First-principles data

cubic SRO (Pm-3m)
functional: DFT-LDA
spin polarisation near the Fermi level: 10.67 %

PbSnTe2 (R-3m)
functional: GGA-PBE
remark: without LO-TO splitting
ω_max(Γ): 104 cm⁻¹
measured: Pb0.5Sn0.5Te (alloy, cubic rocksalt, Fm-3m): highest zone-centre phonon = 41.13 cm⁻¹ (300 K, inelastic neutron scattering)

GaNi2Sb (Pmn21), +1.2% biaxial strain parallel to (001)
functional: GGA-PBE
volume per atom: 15.9 Å3/atom

S6SeZn7 (Imm2)
functional: Stillinger-Weber (force field)
minimum optical phonon frequency ω_min at the Γ point (imaginary modes negative): 49.01 cm⁻¹

rock-salt titanium mononitride (Fm-3m)
functional: GGA-PBEsol
formation energy per atom: -1.91 eV per atom
measured: formation enthalpy = -336.6 kJ/mol (face-centred cubic, 298 K)

Hf3S4Se2 (P3m1)
functional: PBE+D3(BJ)
remark: without LO-TO splitting
ω_max(Γ): 324 cm⁻¹

Ga6MgMn6 (P6/mmm)
functional: GGA-PBEsol
formation energy per atom: -0.07 eV per atom

Cs3TaO8 (I-42m), -1.5% biaxial strain in the (110) plane
functional: DFT-LDA
strain-induced change in total energy: 1.756 meV per atom
⟨σ∥⟩ (tension positive): -0.888 GPa

Ru2PtNiGe4 (Pm), +1% uniaxial strain along [100]
functional: GGA-PBEsol
density of electronic states g(E) within roughly 0.4 eV on either side of the Fermi level: 0.429 states/eV per atom
strain-induced change in total energy: 0.746 meV per atom
applied uniaxial stress (σ > 0 for tension): 1.557 GPa

ordered Ge0.5Sn0.5O (Pma2)
functional: r²SCAN
calculated smallest valence-to-conduction band gap at the same k-point: 2.534 eV

AlBGaN3 (Cm)
functional: DFT-LDA
remark: doubtful
direction-averaged hole mass mh (harmonic mean): 0.897 mₑ

ordered HgS0.5Se0.5 (Amm2), with the lattice vectors of Pb2SSe
functional: DFT-LDA
calculated Eg: 0.00 eV

FeCo2Ni (P4/mmm), +1% biaxial strain in the (100) plane, other dimensions held
functional: GGA-PBE
density of electronic states g(E) within roughly 0.2 eV on either side of the Fermi level: 0.886 states/eV per atom
avg. Fermi velocity vF: 3.153 10⁵ m/s
spin polarisation near the Fermi level: -62.20 %
maximum site-projected spin moment: 2.669 μ_B

α-titanium
functional: PET-OMat-S (machine-learned potential)
remark: without LO-TO splitting
ω_max(Γ): 241 cm⁻¹

C2HfSi (R3m)
functional: PET-OMAD-S (machine-learned potential)
formation energy per atom: 0.00 eV per atom

BiS6Sb3, free-standing 2D crystal
functional: DFT-LDA
ionization potential: 5.97 eV

O5TiW (Amm2), ε_[001] = +3%, uniaxial
functional: PET-OMat-S (machine-learned potential)
volume per atom: 13.7 Å3/atom

cubic perovskite lead hafnate
functional: GGA-PBE
a: 4.169 Å

TiSiC2 (P3m1)
functional: PET-OMat-S (machine-learned potential)
remark: without LO-TO splitting
ω_max(Γ): 780 cm⁻¹

Ta3Nb3Sn2 (Pmm2), +1% uniaxial strain along [100]
functional: PET-OMat-S (machine-learned potential)
volume per atom: 19.0 Å3/atom

Hf3Nb2C5 (R-3m), at 2.5 GPa
functional: r²SCAN
relative change in volume ΔV/V0: -0.896 %

lutetium pyrosilicate (Fd-3m), ε_[110] = -1%, uniaxial
functional: r²SCAN
strain-induced change in total energy: 1.358 meV per atom
applied uniaxial stress (σ > 0 for tension): -3.690 GPa

ordered MoGe0.5Si1.5 (Amm2), ε_[100] = +1.6%, uniaxial
functional: SevenNet-0 (machine-learned potential)
volume per atom: 14.1 Å3/atom

NiPt3Si4 (Pm), +2% biaxial strain parallel to (100)
functional: GGA-PBE
distance from Ni to its farthest first-shell neighbor: 2.963 Å
out-of-plane strain ε⊥ for the (100) orientation: -1.613 %

ordered CdI1.5Cl0.5 (R-3m), +0.8% biaxial strain parallel to (0001)
functional: PBE+D3(BJ)
remark: without LO-TO splitting
ω_max(Γ): 172 cm⁻¹

Ce2HfO6 (P-3m1)
functional: MACE-MPA-0+D3(BJ) (machine-learned potential)
formation energy per atom: -3.67 eV per atom

double perovskite MgO6Pb2Te (Fm-3m), +0.5% biaxial strain parallel to (001)
functional: CHGNet 0.3.0 (machine-learned potential)
strain-induced change in total energy: 0.335 meV per atom
⟨σ∥⟩ (tension positive): 0.763 GPa

Ba2O6TiZr (P4mm), -3% biaxial strain parallel to (001)
functional: rigid-ion Morse (force field)
remark: doubtful
volume per atom: 13.2 Å3/atom

Cd2Cl6Zn (C2/m), +1.6% biaxial strain parallel to (010)
functional: PET-MAD-S 1.6+D3(BJ) (machine-learned potential)
volume per atom: 24.0 Å3/atom

HfSe8Ti2Zr (Pmm2)
functional: PBE+rVV10L
calculated Eg: 0.00 eV

ordered MoS1.5Te0.5 (Imm2), ε_[100] = -1.6%, uniaxial
functional: DFT-LDA
calculated Eg: 0.20 eV

As3Cl3Cs4 (Cm), +1% biaxial strain parallel to (001)
functional: GGA-PBEsol
strain-induced change in total energy: 0.183 meV per atom
⟨σ∥⟩ (tension positive): 0.116 GPa